First-principles data

Formula, Symmetry, System, Method, Remark, Result, experiment
CrRh4CoAl2, P4/mmm, -, GGA-PBEsol, -, E_f -0.47 eV atom⁻¹, -
Ca2Mg2SiGe, Pmc21, -, r²SCAN, -, E_f -0.58 eV atom⁻¹, -
LiGeNO, Pmmn, on the lattice of LiSnNO, TASK, -, computed min. direct gap 1.917 eV, -
Ba3ZnP2O, P4/mmm, at 4.5 GPa, ωB97X, -, computed min. direct gap 5.570 eV, -
ilmenite nickel titanate, R-3, R-3 order with 25% unlike pairs, r²SCAN, -, net magnetic moment μ 0.40 Bohr magnetons per atom, "NiTiO3 (R-3): saturation moment per atom 0.446 μB (in a saturating field, 1.5 K, pulsed-field magnetisation)"
FeGaI6, Cm, at 2 GPa, r²SCAN, -, net magnetic moment μ 0.62 Bohr magnetons per atom, -
D019 Fe3Ga, P63/mmc, -2% uniaxial strain along [0001], GGA-PBEsol, -, strain averaged over the two transverse directions 0.465 %, -
orthorhombic ZnGeN2, Pna21, +1% uniaxial strain along [001], HLE17, -, computed min. direct gap 2.417 eV, unstrained ZnGeN2 (Pna21): band gap 3.4 eV (photoluminescence)
Sc7Ni2Te2, Imm2, "+3% uniaxial strain along [100], other dimensions held", HSE, -, computed bandgap energy 0.00 eV, -
tantalum diselenide, R-3m, -1.6% biaxial strain in the (0001) plane, r2SCAN+D3(BJ), -, electronic density of states near the Fermi level (within about 0.2 eV) 0.492 states/eV per atom; avg. Fermi velocity vF 5.414 10⁵ m/s; strain-induced change in total energy 5.989 meV atom⁻¹; mean in-plane stress (negative in compression) -2.725 GPa, -
SnGe12Si, R3m, -, PET-OMAD-S (machine-learned potential), -, lowest optical-branch frequency at the BZ center (negative for an imaginary mode) 30.21 cm^-1, -
CrSn2, P6222, -0.75% biaxial strain in the (0001) plane, HSE, -, net magnetic moment μ 1.16 Bohr magnetons per atom, -
ZnSiCl6, R-3, -, LDA, -, electron effective mass m* 0.51 m0, -
Pt3CuAl4, Pmmm, -, MS2, doubtful: it includes the strain energy of another functional's geometry, E_f -0.78 eV atom⁻¹, -
ScNi4Zn, F-43m, -0.75% biaxial strain in the (001) plane, SG4, -, computed bandgap energy 0.00 eV, -
Ba2RhPdSn4, Amm2, -1.5% biaxial strain in the (100) plane, vdW-DF-C09, "doubtful: the k-mesh, or the interpolation on it, may be too coarse", electronic density of states near the Fermi level (within about 0.2 eV) 0.449 states/eV per atom, -